DFT results

Q: What does r2SCAN give for ZnAl2 [P-3m1]?
A: The average DOS within approximately ±0.2 eV of the Fermi level is 0.327 states/eV per atom and the average band velocity magnitude at EF is 13.29 10⁵ m/s.

Q: What does PBEsol give for GaAlO3 [R32]?
A: The static relative permittivity is 12.7.

Q: What does MACE-MPA-0+D3(BJ) (machine-learned potential) give for AgInSTe [C2] (ordered C2 structure)?
A: The arithmetic mean of the Voigt and Reuss shear moduli is 9.83 GPa, the polycrystalline Young's modulus (Hill) is 27.41 GPa, the maximum phonon frequency at Γ (simulation cell) is 285.0 1/cm, the E − E(I212121 ordering) is 7.525 meV per atom, the Poisson's ratio (Hill) is 0.395 and the polycrystalline longitudinal elastic wave velocity vl is 3.186 km s⁻¹.

Q: What does PBEsol give for ScInN2 [R-3m] (+2% biaxial strain in the (0001) plane)?
A: The calculated Eg is 1.88 eV.

Q: What does PBEsol give for ordered MgS0.5Se0.5 [R-3m]?
A: The K0 is 71 GPa.

Q: What does PBE give for PbCdTe2 [P-4m2]?
A: The lowest Γ-point phonon frequency excluding acoustic modes (imaginary reported as negative) is 23.32 1/cm.

Task: estimate the Stillinger-Weber (force field) result for CdZnSSe [P3m1] (+1.2% [0001] uniaxial strain) (remark: without LO-TO splitting).
Answer: highest optical phonon frequency at Γ 423 1/cm

Task: estimate the PBE result for ordered In0.5Al0.5Sb [R3m] ([11-20]–[0001] shear strain: +6.75%) (remark: without LO-TO splitting).
Answer: highest optical phonon frequency at Γ 297 1/cm

Q: What does LDA give for Tl2SbBi [P4/mmm]?
A: The average DOS within approximately ±0.2 eV of the Fermi level is 0.502 states/eV per atom and the average band velocity magnitude at EF is 6.530 10⁵ m/s.

Q: What does PBEsol give for LiCr2O4 [Fd-3m]?
A: The magnetization M is 0.71 Bohr magnetons per atom.

Task: estimate the SevenNet-l3i5 (machine-learned potential) result for MgY4ScFe2 [R-3m].
Answer: lowest Γ-point phonon frequency excluding acoustic modes (imaginary reported as negative) -35.53 1/cm

As measured, unstrained YNi2Si2 (I4/mmm) has a volume of 14.97 Å³/atom (diffraction).
Task: estimate the PBEsol result for YNi2Si2 [I4/mmm] (+1% uniaxial strain along [001]).
Answer: atomic volume 14.6 Å³/atom

Q: What does rSCAN give for Li3Mg5 [P3m1] (in the unit cell of Li3Ag5)?
A: The calculated Eg is 0.00 eV.

Q: What does PBEsol give for stannite Cu2CdSnS4 (+2.4% isotropic strain within the (001) plane)?
A: The atomic volume is 21.1 Å³/atom.

Q: What does PBE give for CSnO4 [P-3m1] (at 2 GPa)?
A: The atomic volume is 17.7 Å³/atom.

Task: estimate the LDA result for KTiPI [R3m].
Answer: magnetization M 0.25 Bohr magnetons per atom

Q: What does PBEsol give for Ga5InAs6 [P3m1]?
A: The arithmetic mean of the Voigt and Reuss shear moduli is 37.02 GPa, the polycrystalline Young's modulus (Hill) is 93.59 GPa, the C11 is 121.1 GPa, the C12 is 42.49 GPa, the C13 is 34.18 GPa and the C33 is 131.2 GPa.

Q: What does PBE give for CsCl-type ScAl (-1.2% isotropic strain within the (001) plane)?
A: The atomic volume is 19.2 Å³/atom.

Task: estimate the MACE-MPA-0+D3(BJ) (machine-learned potential) result for Cu2ZnO4 [I4_1/amd] (-1.5% biaxial strain in (100), no Poisson relaxation).
Answer: strain energy Es 2.920 meV per atom and direction-averaged in-plane stress σip (positive for tension) -2.765 GPa

Q: What does PBEsol give for Fe4Co5Pt [Cmmm]?
A: The longest Fe bond length in the first coordination shell is 2.837 Å.

Experimentally, unstrained Ge (Fd-3m) has a volume of 22.63 Å³/atom (diffraction).
Task: estimate the PBE result for 4H-Ge (-4.5% isotropic strain within the (0001) plane).
Answer: atomic volume 22.2 Å³/atom

Task: estimate the PBE+D3(BJ) result for SnGeS2Se2 [Pm] (+0.8% [001] uniaxial strain).
Answer: longest Se bond length in the first coordination shell 2.686 Å and average transverse strain -0.237 %

Task: estimate the PBE+rVV10L result for C15 Laves phase BaPd2 (+0.8% isotropic strain within the (001) plane) (remark: doubtful).
Answer: average DOS within approximately ±0.2 eV of the Fermi level 0.227 states/eV per atom

Task: estimate the PBEsol result for CaHg2Sb2 [I4/mmm] (at 4 GPa).
Answer: average DOS within approximately ±0.2 eV of the Fermi level 0.456 states/eV per atom